DFT results

Formula & Symmetry & System & Functional & Remark & Result & observed \\
\hline
AuCdSb & #216 & (110) slab, 7.1 Å thick film & DFT (LDA) & - & surface formation energy 0.86 J/m2 & - \\
SnPbSi$_3$CGe$_4$ & #8 & - & DFT-r2SCAN & - & electronic density of states near the Fermi level (within about 0.4 eV) 0.123 states/eV per atom & - \\
NiIrSi$_2$ & #31 & (100) slab, 5.2 Å thick film & DFT-PBEsol & - & workfunction 4.88 eV & - \\
MgGeN2 & R-3m & In substituting for Mg, 1 in 7 & PBE+D3(BJ) & - & calculated largest energy gap near the Fermi level 1.833 eV; calculated highest occupied to lowest unoccupied eigenvalue gap 0.000 eV & MgGeN2 (Pna21): band gap = 4.28 eV (film, optical transmittance) \\
ordered Hf$_{0.5}$Zr$_{0.5}$Ge$_{0.5}$Sn$_{0.5}$O$_4$ & #82 & neutral Li at an interstitial site, 24-atom supercell, elemental reference states & rev-vdW-DF2 & doubtful: it includes the strain energy of another functional's geometry & E$_f$ 0.70 eV & - \\
α-B & R-3m & neutral B vacancy (7-fold site), 48-atom cell & DFT-r2SCAN & - & mean outward displacement of first-shell atoms from the defect site 0.040 Å; maximum host-atom displacement Δr$_{max}$ 0.158 Å & - \\
ilmenite NaBiO3 & R-3 & (11-20) surface, 5.6 Å film & DFT-HSE06 & - & calculated direct band gap 2.532 eV & - \\
Cs$_2$AgBi & #63 & - & DFT-PBE & - & frequency of the highest optical mode at Γ in the computed cell 153.0 cm-1 & - \\
YCuAsP & #129 & - & DFT-PBEsol & - & lowest zone-center optical phonon frequency (negative if imaginary) 76.17 cm-1 & - \\
ilmenite-type lithium niobate & #148 & - & CHGNet 0.3.0 (machine-learned potential) & - & VRH shear modulus G 17.06 GPa; Young's modulus (Voigt–Reuss–Hill average) 47.10 GPa; second-order elastic constant C$_{11}$ 144.2 GPa; second-order elastic constant C$_{12}$ 76.57 GPa; second-order elastic constant C$_{13}$ 25.05 GPa; second-order elastic constant C$_{33}$ 88.05 GPa & LiNbO3 (R3c): shear modulus = 68 GPa, Young's modulus = 170 GPa \\
ordered Ge$_2$Sn$_{0.5}$Si$_{0.5}$N$_4$ & #6 & - & DFT-PBEsol & - & mass per unit volume 5.077 g/cm3; mean nearest-neighbour distance 1.829 Å; a 8.154 Å; cell length b 3.117 Å; c-axis lattice parameter 8.160 Å; β (conventional cell) 120.0 deg & - \\
lead bromide & #186 & neutral Br-site vacancy (site 1 of 2), supercell of 24 atoms, under bromine-rich conditions & PET-OMat-S (machine-learned potential) & doubtful: it includes the strain energy of another functional's geometry & E$_f$ 2.45 eV & - \\